When CeO2 (Fm-3m) is measured, the static permittivity is 26 (cubic).
Q: What does LDA give for ceria (cerium dioxide)?
A: The ε(0) is 27.

Q: What does PBEsol give for orthorhombic LiNO₂ [Imm2, No. 44]?
A: The ε(0) is 11.

Q: What does PBEsol give for tetragonal Ba₂ZrPbO₆ [I4/m, No. 87]?
A: The ε(0) is 32.

When BaFI (P4/nmm) is measured, the static permittivity is 8.8.
Q: What does PBEsol give for matlockite-type BaFI?
A: The ε(0) is 10.

Task: estimate the PBEsol result for trigonal cadmium metaarsenate [P3̄1m, No. 162] ((0001) in-plane biaxial strain of +2%).
Answer: ε(0) 12

Experimentally, unstrained AlP (F-43m) has a static permittivity of 9.8 (compilation).
Task: estimate the r²SCAN result for zinc-blende AlP [F-43m] (-1.6% uniaxial strain along [110]).
Answer: ε(0) 9

Experimentally, unstrained BN (phase not stated) has a static permittivity of 4.2 (ceramic, 298 K).
Task: estimate the PBEsol result for wurtzite boron nitride ((112̄0) in-plane biaxial strain of +1.6%).
Answer: ε(0) 7

Q: What does PBE+D3(BJ) give for AlB2N2P [Cm] (-1.5% uniaxial strain along [001])?
A: The ε(0) is 10.

As measured, KBr (phase not stated) has a static permittivity of 4.9 (298 K, dc).
Task: estimate the PBE+D3(BJ) result for CsCl-type potassium bromide.
Answer: ε(0) 8

Task: estimate the PBEsol result for CdZnS2 [P3m1] (+0.5% biaxial strain in the (0001) plane) (remark: doubtful).
Answer: ε(0) 10

Task: estimate the PBE result for rhombohedral MgZnO₂ [R3̄m, No. 166] (under uniaxial strain of +2.4% in the [0001] direction, other dimensions fixed).
Answer: ε(0) 21

Q: What does PBEsol give for tetragonal Cs₂Ag₂TiTe₄ [P4₂/mcm, No. 132] (remark: doubtful)?
A: The ε(0) is 10.